Calculated properties

Compound, Space group, Functional, Result, observed
Rb2AgFeF6, "Fm-3m, no. 225", PBE, formation energy -2.25 eV per atom, -
Ruddlesden–Popper Cs2PbI2Cl2, -, r2SCAN, volume 44.5 Å³ per atom, -
Fe2As, "Pnma, no. 62", r2SCAN, volume 13.7 Å³ per atom, Fe2As (P4/nmm): volume 13.10 Å³/atom (diffraction)
Ruddlesden-Popper Sr4Fe3O10, -, r2SCAN, volume 12.0 Å³ per atom, -